r2SCAN predicts that ZnO [I4/m] (remark: without LO-TO splitting) has a highest Γ-point phonon frequency of 655 cm-1. When ZnO (P63mc) is measured, the highest zone-centre phonon is 551.7 cm⁻¹ (single crystal, 10 K, inelastic neutron scattering). r2SCAN predicts that CV2 [P-3m1] (-1.2% uniaxial strain along [11-20]) has a mean transverse strain ε_trans of 0.294 %. HSE06 predicts that InScAl3N5 [R3m] has a calculated Eg^dir of 2.743 eV. rVV10 predicts that Sn2OBr2 [C2/m] (remark: without LO-TO splitting) has a highest Γ-point phonon frequency of 564 cm-1. HSE06 gives Na2AcYTe3S [Pm] a calculated band-gap energy of 2.16 eV. PBEsol+D3 predicts that wurtzite AlP [P6_3mc] (at 0.5 GPa) has a volume per atom of 20.4 Å³/atom. WC predicts that zinc-blende BeS (+1% uniaxial strain along [110]) has a calculated Eg^dir of 5.442 eV. PET-OMAD-S (machine-learned potential) gives Pd3Zn [Pm-3m] (-0.75% biaxial strain in the (001) plane) an E_strained − E_unstrained of 0.371 meV atom⁻¹ and a direction-averaged in-plane stress σip (positive for tension) of -0.505 GPa.